First-principles data

G0W0 with spin-orbit coupling predicts that the bismuth indium tantalum oxide Bi3InTa4O16 (No. 1) has a theoretical energy gap of 4.26 eV. DFT-r2SCAN predicts that the potassium bismuth oxide K3BiO4 (No. 2) has a shear modulus of elasticity of 18 GPa and a Young's modulus (Y) of 47 GPa. r2SCAN+rVV10 predicts that ordered CuGaTe1.5Se0.5 (No. 5) has a shear modulus of elasticity of 29 GPa and a Young's modulus (Y) of 75 GPa. HSE06+D3 predicts that BiSbSe3 (No. 62) has a net magnetic moment μ of 0.00 Bohr magnetons per atom. DFT-r2SCAN gives Zr2FeNi6 (C2/m) (remark: the magnetic order is undecided) a net magnetic moment μ of 0.44 Bohr magnetons per atom. DFT-r2SCAN predicts that Pd2MnSn (Fm-3m) has a max. atomic moment of 4.21 μB, a magnetic polarization J of 0.78 T and a Fermi-level spin polarization magnitude of 10 %. In experiments on Pd2MnSn (Fm-3m), the ordered moment is 4.2 μB (for Mn) and the saturation moment per atom is 1.058 μB (saturation magnetisation). DFT-r2SCAN gives the La-Zn compound LaZn2 (No. 74) a theoretical energy gap of 0.00 eV. DFT-r2SCAN predicts that elpasolite K2NaInF6 has a formation energy per atom of -3.00 eV atom⁻¹. PBE0 predicts that the potassium zirconium fluoride KZrF5 (No. 14) (remark: without LO-TO splitting) has an ω_max(Γ) of 588 cm-1. r2SCAN+rVV10 gives the Au-Ga-Sn compound AuGaSn (No. 129) a cell volume per atom of 21.7 Å³ per atom. DFT-r2SCAN predicts that the Rb-Au-Pb compound Rb2Au3Pb (No. 51) has a cell volume per atom of 30.1 Å³ per atom. Boltzmann transport with scattering in proportion to the density of states (r2SCAN's bands fitted to HSE06's, with spin-orbit coupling) gives the bismuth rhodium telluride BiRhTe (No. 198) (temperature: 600, bands: hse06, doping: 20) a thermoelectric power for 10²⁰ electrons/cm³ at 600 K assuming a relaxation time inversely proportional to the density of states of -193 uV/K and a Seebeck coefficient α at 600 K for 10²⁰ cm⁻³ hole doping with relaxation time τ ∝ 1/DOS of 143 uV/K. r2SCAN+U+rVV10 gives molybdenum(III) bromide (No. 193) (remark: without scattering by spins) a r2SCAN+U phonon thermal conductivity in the a direction at 300 K from Boltzmann transport theory of 0.56 W/mK, a lattice contribution to the thermal conductivity along b at 300 K (Peierls–Boltzmann equation, r2SCAN with a Hubbard U correction) of 0.56 W/mK, a lattice thermal conductivity along the c axis at 300 K (BTE, r2SCAN+U) of 10.84 W/mK, a directionally averaged isotopically pure lattice thermal conductivity κ_lat at 300 K from the Boltzmann transport equation with r²SCAN+U of 4.21 W/mK and a maximum directional κL at 300 K from the r2SCAN+U phonon Boltzmann transport equation of 10.84 W/mK. r2SCAN+rVV10 gives the yttrium zinc telluride Y4ZnTe3 (No. 65) an intermediate-to-maximum principal plasma frequency ratio of 0.94, a solar absorptance αs (flat surface) of 57 %, a light transmittance τv of a layer of thickness 10 nm under daylight illumination of 55 %, a plasmonic figure of merit −ε′/ε″ at 633 nm of 0.00, a reflectance at 633 nm of 34 % and a ΔR between polarizations at 633 nm of 3 points. DFT-r2SCAN predicts that the (11-3) surface plane of potassium terbium fluoride K3TbF6 (No. 14) has a surface energy per unit area of 0.37 J/m². DFT-r2SCAN gives Hf8C3N2 (No. 166) a bulk modulus K of 187 GPa.